First-principles data

When unstrained SiO2 (P42/mnm) is measured, the optical gap is 8.75 eV (single crystal, 290 K, optical absorption threshold). Within PBEsol+D3(BJ), alpha-cristobalite silica (#92) (uniaxial strain ε = +2.4% along [100]) is found to have a calculated min. direct gap of 5.546 eV. InPtZn (Imma) (+2.4% uniaxial strain along [001]) was studied in LDA (VWN), where its mean density of states in a window of roughly ±0.2 eV centred on EF equals 0.330 states/eV per atom. Within PW91, rutile chromium dioxide (input structure in space group 58, Pnnm) (remark: doubtful: it includes the strain energy of another functional's geometry) is found to have a total energy with respect to the rutile-type structure of 0.02 meV/atom. Within MACE-MPA-0 (machine-learned potential), Fe3PtPd (P4mm) is found to have a C44 of 100.7 GPa. Within PBEsol, Hg2STe (P-4m2) (+0.5% biaxial strain in the (001) plane) is found to have a strain energy of 0.197 meV/atom and a mean in-plane normal stress in the tension-positive convention of 0.210 GPa. ordered ZnSe0.25Te0.75 (#25) was studied in PET-OMAD-S+D3(BJ) (machine-learned potential) (remark: without LO-TO splitting), where its highest Γ-point phonon frequency equals 220 1/cm. Within PBE+U, TiAlFeO5 (#36) is found to have a calculated band gap on the k-point mesh, which may exceed the true gap (0 if below 0.1 eV) of 2.21 eV. Al4NiRh2Ir (#25) was studied in PBEsol, where its atomic volume equals 12.9 Å3/atom. GeSiO4 (Cmmm) (on the lattice of HfSiO4) was studied in r²SCAN, where its calculated min. direct gap equals 1.718 eV. Within optB88-vdW, Ta2SrBa3O9 (#194) (biaxially strained by -2.4% in the (10-10) plane) is found to have a calculated min. direct gap of 3.826 eV. In the lab, CdO (Fm-3m) shows a volume of 12.95 Å³/atom (diffraction). wurtzite cadmium oxide was studied in PBEsol, where its atomic volume equals 16.0 Å3/atom. Within rVV10, Nb3TaCN3 (#25) (uniaxial strain ε = -1% along [001]) is found to have a mean density of states in a window of roughly ±0.2 eV centred on EF of 0.367 states/eV per atom. Ga2InYO6 (#146) (with the lattice vectors of ScInGa2O6) was studied in r²SCAN, where its calculated bandgap energy equals 3.53 eV. PbSrHf2O6 (P4/mmm) was studied in r²SCAN (remark: doubtful), where its electron effective mass m* equals 0.83 m₀. In experiments on Si3N4 (amorphous) at ambient pressure, the band gap is 5.0 eV (stoichiometric). Within WC, beta-silicon nitride (at 4 gigapascals) is found to have a calculated bandgap energy of 4.08 eV. Within PBE, yavapaiite-type MoBaP2O8 (biaxially strained by +0.8% in the (001) plane) (remark: doubtful) is found to have a mean density of states in a window of roughly ±0.4 eV centred on EF of 0.229 states/eV per atom and a spin polarization near EF of 99.67 %.